First-principles data

cubic LaH2
functional: PBEsol
elastic Debye temperature: 336.4 K
experimental value: Debye temperature 243 K

zinc-blende AlP, +2.4% [110]/[001] shear strain
functional: PBEsol
longitudinal speed of sound in a polycrystal: 7.929 km/s
transverse speed of sound in a polycrystal: 4.422 km/s
elastic Debye temperature: 536.1 K
experimental value: unstrained AlP (F-43m): Debye temperature 687 K (300 K)

theta-TaN in P-6m2
functional: PBEsol
formation energy: -1.36 eV per atom
experimental value: TaN (phase not stated): formation enthalpy -252.3 kJ/mol, or -1.307 eV/atom (298 K)

CaGeN2 in R-3m
functional: PBE0@PBE
calculated band gap: 2.56 eV

La2O2Te in I4/mmm, ε_biax = +4.5% in the (001) plane, all other strains zero
functional: HSE06@PBE
calculated band gap: 2.88 eV

ordered Si0.5Ge0.5 in P-3m1, ε_biax = +3% in the (0001) plane, all other strains zero
functional: Tersoff (force field)
energy relative to the unstrained cell: 24.46 meV/atom
mean in-plane stress, positive in tension: 5.755 GPa

TiP in P6_3/mmc
functional: PBE
calculated band gap: 0.00 eV

Cu3LaAl2O6 in C2/m
functional: PBE+U
calculated band gap: 1.94 eV

Sc4Ag3Rh in Im-3m
functional: PET-OMAD-S (machine-learned potential)
transverse speed of sound in a polycrystal: 2.351 km/s
elastic Debye temperature: 297.4 K

La3YN in Pm-3m
functional: PBEsol
Drude plasma energy (mean over directions): 4.261 eV
resistivity times mean free path, ρλ (mean over directions): 11.87 10⁻¹⁶ Ω m²
Poisson's ratio (Hill average): 0.263
longitudinal speed of sound in a polycrystal: 3.943 km/s
transverse speed of sound in a polycrystal: 2.236 km/s
elastic Debye temperature: 246.3 K

VWSi4 in P4/mmm
functional: r2SCAN
volume: 13.0 Å³ per atom

diamond cubic Sn, P = 2 GPa
functional: PBE+D3(BJ)
volume: 34.2 Å³ per atom
experimental value: Sn (Fd-3m) at ambient pressure: volume 34.19 Å³/atom (diffraction)

ordered Mg0.5Zn0.5O in P4/mmm
functional: r2SCAN+rVV10
remark: doubtful: it includes the strain energy of another functional's geometry
energy of mixing from MgO and ZnO in the Fm-3m structure: -2.577 meV/atom

antifluorite Mg2Si, -2.4% strain applied along the [111] axis
functional: PBEsol
remark: without LO-TO splitting
highest zone-center phonon frequency: 308 cm⁻¹
experimental value: unstrained Mg2Si (Fm-3m): highest zone-centre phonon 267 cm⁻¹ (at 300 K)

anti-La2O3-type Mg3Sb2, -0.5% strain applied along the [11-20] axis
functional: PET-MAD-S 1.6+D3(BJ) (machine-learned potential)
lowest optical phonon at the zone centre (negative if imaginary): 80.06 cm⁻¹

WTaC2 in P3m1
functional: r2SCAN+SOC
density of states within about 0.2 eV of the Fermi level: 0.577 states/eV per atom
mean Fermi velocity: 3.725 10⁵ m/s

InBN2 in P-4m2, -1% biaxial strain in the (001) plane
functional: PBEsol
shear modulus (Hill average): 116.1 GPa
Young's modulus (Hill average): 298.3 GPa
elastic constant C11: 426.7 GPa
elastic constant C12: 75.74 GPa
elastic constant C13: 159.5 GPa

B3SbAs2 in Imm2
functional: PET-OMAD-S (machine-learned potential)
shear modulus (Hill average): 90.13 GPa
Young's modulus (Hill average): 216.2 GPa
highest zone-centre vibration of the computed cell: 676.4 cm⁻¹
energy of mixing from BAs and BSb in the F-43m structure: 33.07 meV/atom
Poisson's ratio (Hill average): 0.200
longitudinal speed of sound in a polycrystal: 6.525 km/s

TiTaWC3 in I4mm
functional: RPBE
remark: doubtful: it includes the strain energy of another functional's geometry
formation energy: -0.49 eV per atom

GaAlO3 in R3m
functional: PET-OMat-S+D3(BJ) (machine-learned potential)
volume: 10.5 Å³ per atom

ordered GaAs0.25P0.75 in P-43m
functional: LDA
hole mass (harmonic mean over directions): 0.171 m_e
energy of mixing from GaAs and GaP in the F-43m structure: 5.084 meV/atom

ordered ZnS0.5Te0.5 in R3m, ε_biax = +2.25% in the (0001) plane
functional: PBEsol
transverse speed of sound in a polycrystal: 2.311 km/s
elastic Debye temperature: 265.3 K

α-quartz SiO2 in P3_121
functional: PBEsol
lowest optical phonon at the zone centre (negative if imaginary): 121.6 cm⁻¹
mean lattice thermal conductivity at 300 K: 5.157 W/(m K)
lattice thermal conductivity across the c axis at 300 K: 4.058 W/(m K)
mean lattice thermal conductivity at 300 K with a single isotope of each element: 5.168 W/(m K)
experimental value: thermal conductivity 9 W/(m K) (quartz, typical rounded value), thermal conductivity 6.8 W/(m K) (α-quartz, single crystal, in the basal plane, 273 K)

LuPd2Sn in Fm-3m
functional: AM05
density of states within about 0.2 eV of the Fermi level: 0.439 states/eV per atom
mean Fermi velocity: 5.816 10⁵ m/s

Pt2Si in I4/mmm, +3.38% [100]/[001] shear strain
functional: r2SCAN
remark: without LO-TO splitting
highest zone-center phonon frequency: 351 cm⁻¹

rock-salt BaS in Fm-3m, ε_biax = -2% in the (001) plane
functional: GW (G0W0 from PBE)
calculated smallest direct gap: 3.479 eV
experimental value: unstrained BaS (NaCl type, Fm-3m): smallest direct gap 3.94 eV (single crystal, 2 K, direct gap at X point)

TiNbMoAl in F-43m
functional: PBEsol
remark: without LO-TO splitting
highest zone-center phonon frequency: 331 cm⁻¹

Al6P5N in P31m
functional: PET-OMAD-S (machine-learned potential)
shear modulus (Hill average): 42.59 GPa
Young's modulus (Hill average): 111.0 GPa
highest zone-centre vibration of the computed cell: 594.0 cm⁻¹
energy of mixing from AlN and AlP in the P63mc structure: 72.98 meV/atom
Poisson's ratio (Hill average): 0.303
Vickers hardness (empirical estimate): 6.431 GPa

C54 TiSi2 in Fddd, ε_biax = -2% in the (001) plane
functional: PBEsol
longest distance from Si to its first shell of neighbours: 2.714 Å
strain normal to the (001) plane: 0.510 %

CsAu in Pm-3m, -2.4% strain applied along the [001] axis
functional: r2SCAN
remark: doubtful
mean electron effective mass: 0.24 electron masses

TiRu2Ga in P4/mmm, keeping the TiRu2Al lattice
functional: PBEsol
resistivity from phonons at 300 K (in the basal plane): 15.97 μΩ cm
resistivity from phonons at 300 K (along c): 9.763 μΩ cm
electron-phonon coupling constant λ: 0.299
electrons' mean free path at 300 K: 8.881 nm

Zr2Fe in I4/mcm
functional: PET-OMAD-S (machine-learned potential)
volume: 17.9 Å³ per atom
experimental value: volume 19.01 Å³/atom (diffraction)